Calculated properties

rhombohedral BiAlO3 (R3c), P substituting for Al, 1 in 8
functional: r2SCAN+rVV10
substitution energy E$_{sub}$: 6.57 eV

Pb$_2$ZrTiO$_6$ (lead zirconate titanate 50/50) (Cm), neutral $\mathrm{V_{Zr}}$, 40-atom cell, from the pure elements
functional: HSE
energy of formation: 14.57 eV

LaRhSi (P213), Sn substituting for Si, 1 in 8
functional: r²SCAN
a-axis length: 6.445 angstrom
average of the 3 shortest interatomic distances from the doping site: 2.570 angstrom
relative change in mean atomic volume: 2.500 %

SrSiAs$_2$ (I$\bar{4}$2d)
functional: HSE
computed direct band gap: 1.747 eV

Rh$_5$PtAl$_6$ intermetallic (C2/m), $\mathrm{Sn_{Al}}$ (next to 6 Al, 1 Pt and 7 Rh), 1 in 18
functional: HSE
mean density of states in a window of roughly ±0.4 eV centred on E$_F$: 0.217 states/eV per atom

CaAu$_4$Cd$_2$ intermetallic (I4/mmm), $\mathrm{Pd_{Au}}$, 1 in 16
functional: HSE
remark: doubtful: it includes the strain energy of another functional's geometry
substitution energy E$_{sub}$: -0.41 eV

C15 TiCo2 (Fd-3m), Sc substituting for Co, 1 in 16
functional: GGA-PBEsol
substitution energy E$_{sub}$: 1.37 eV

TaCoNi$_2$ intermetallic (I$\bar{4}$m2), (100) face, 9.1 Å film
functional: r²SCAN
nearest-neighbor distance averaged over all atoms: 2.490 angstrom
vertical distance between the film's topmost and bottommost nuclei: 7.185 angstrom
smallest interatomic separation: 2.428 angstrom

InGaAl2P4 (Pmm2)
functional: r²SCAN
computed largest energy gap near the Fermi level: 1.844 eV
computed E$_{LUMO}$ − E$_{HOMO}$: 1.844 eV

Mo$_3$S$_3$I (R$\bar{3}$), $\mathrm{Br_{I}}$, 1 in 4
functional: r²SCAN
mean density of states in a window of roughly ±0.4 eV centred on E$_F$: 0.571 states/eV per atom

Ta$_3$Nb$_5$N$_8$ (tantalum niobium nitride) (P$\bar{6}$m2), $\mathrm{C_{N}}$ (site 1 of 4), 4.17% C
functional: LDA
mean density of states in a window of roughly ±0.4 eV centred on E$_F$: 0.230 states/eV per atom

SrMg$_3$SnN$_4$ (strontium magnesium tin nitride) (Cm)
functional: PET-OMAD-S (machine-learned potential)
mean atomic volume: 14.1 Å3/atom

Rb$_3$RhF$_6$ (rubidium rhodium fluoride) (P$\bar{1}$), neutral $\mathrm{V_{F}}$ (site 1 of 3), 30-atom cell
functional: r²SCAN
M$_{tot}$ per cell: 1 Bohr magnetons
maximum spin magnetic moment on a single atom: 0.643 Bohr magnetons

Y2Se3 (C2/m), neutral Y vacancy (site 3 of 3), 30-atom cell
functional: HSE
computed largest energy gap near the Fermi level: 1.135 eV
computed E$_{LUMO}$ − E$_{HOMO}$: 0.937 eV
M$_{tot}$ per cell: 1 Bohr magnetons
maximum spin magnetic moment on a single atom: 0.540 Bohr magnetons

Hf$_3$Pt$_2$NiAl$_3$ intermetallic (P$\bar{6}$2m)
functional: HSE
remark: doubtful: it includes the strain energy of another functional's geometry
enthalpy of formation: -1.02 eV per atom

BiSb$_{11}$Te$_{12}$ (C2/m), far pair
functional: HSE06+D3(BJ)
remark: doubtful: the k-points may have missed a band edge, or a crossing of bands
computed E$_{LUMO}$ − E$_{HOMO}$: 0.048 eV

Ni$_2$Au$_3$CuSn$_6$ intermetallic (P$\bar{3}$1m), (11$\bar{2}$0) face, 10.7 Å film
functional: vdW-DF-cx
vacuum work function: 4.47 eV

GaAl3N4 (P21), Si substituting for Ga, 1 in 4
functional: r²SCAN
computed largest energy gap near the Fermi level: 4.254 eV
computed E$_{LUMO}$ − E$_{HOMO}$: 0.000 eV
experiment: Al0.75Ga0.25N (alloy, wurtzite, P63mc): band gap 5.25 eV (film, 300 K, deep-UV photoluminescence)

Mn2Ga2Sn, (0001) film, about 15 Å thick (on the ordered crystal's own axes), with Cd for the outermost Ga
functional: r²SCAN
mean density of states in a window of roughly ±0.2 eV centred on E$_F$: 0.515 states/eV per atom
near-E$_F$ spin polarization: -54.23 %
maximum spin magnetic moment on a single atom: 3.217 Bohr magnetons

HZn$_2$BO$_4$ (P2$_1$), $\mathrm{Fe_{Zn}}$ (site 2 of 2), 1 in 8
functional: HSE
a-axis length: 5.834 angstrom
b: 4.936 angstrom
c: 7.093 angstrom
average of the 4 shortest interatomic distances from the doping site: 2.003 angstrom
relative change in mean atomic volume: 0.585 %

Ga$_4$Se$_3$S (C2/m), $\mathrm{Bi_{S}}$, 1 in 4
functional: PBEsol+D3
remark: doubtful
computed largest energy gap near the Fermi level: 0.530 eV

VNbMo2O10 (P4mm)
functional: r2SCAN-L
mean density of states in a window of roughly ±0.4 eV centred on E$_F$: 0.269 states/eV per atom
near-E$_F$ spin polarization: -11.34 %
maximum spin magnetic moment on a single atom: 0.769 Bohr magnetons

Pb4Sn4SeTe7 (Cm), neutral Pb-on-Te antisite (site 1 of 7), 48-atom cell
functional: r²SCAN
remark: doubtful: the cells may differ in a second way, such as a distortion that only some of them made, so their differences needn't come from the stated change
mean outward relaxation of the nearest neighbours around the defect: -0.040 angstrom
displacement d$_{max}$ of the most displaced host atom: 0.248 angstrom

GaAlPSb (Pm), $\mathrm{Sn_{Al}}$ (site 1 of 3), 1 in 12
functional: WC
remark: doubtful: it includes the strain energy of another functional's geometry
substitution energy E$_{sub}$: 1.42 eV

CaCo$_2$BP (I4mm)
functional: r²SCAN
mean density of states in a window of roughly ±0.2 eV centred on E$_F$: 0.324 states/eV per atom

BaMgTe$_2$O$_7$ (Ama2), $\mathrm{Se_{O}}$ (site 1 of 5), 1 in 28
functional: HSE
a-axis length: 5.640 angstrom
b: 15.70 angstrom
c: 7.312 angstrom
average of the 2 shortest interatomic distances from the doping site: 2.560 angstrom
relative change in mean atomic volume: 3.429 %

MnCo2Al3 (P4/mmm), (110) surface, 6.0 Å film
functional: GGA-PBEsol
magnetic moment: 0.50 Bohr magnetons per atom

KNiIrCl$_6$ (potassium nickel iridium chloride) (P312), neutral $\mathrm{Cu_{i}}$, 27-atom cell
functional: GGA-PBEsol
M$_{tot}$ per cell: 5 Bohr magnetons
maximum spin magnetic moment on a single atom: 1.270 Bohr magnetons

SrCuInSe3 (P21/m)
functional: r²SCAN
enthalpy of formation: -1.11 eV per atom

Ga2Te5 (I4/m), Pt substituting for Ga, 1 in 8
functional: GGA-PBEsol
a-axis length: 7.776 angstrom
c: 6.953 angstrom
average of the 4 shortest interatomic distances from the doping site: 2.592 angstrom
relative change in mean atomic volume: -0.481 %

La$_3$Au$_2$Ag$_3$ intermetallic (P31m), $\mathrm{Cu_{Au}}$, 1 in 6
functional: HSE
remark: doubtful: it includes the strain energy of another functional's geometry
substitution energy E$_{sub}$: 1.25 eV

Ga$_6$PAs$_4$Sb (Pmm2), neutral $\mathrm{V_{Ga}}$ (site 4 of 6), 24-atom cell, from the pure elements
functional: LDA
remark: doubtful: it includes the strain energy of another functional's geometry
energy of formation: 3.17 eV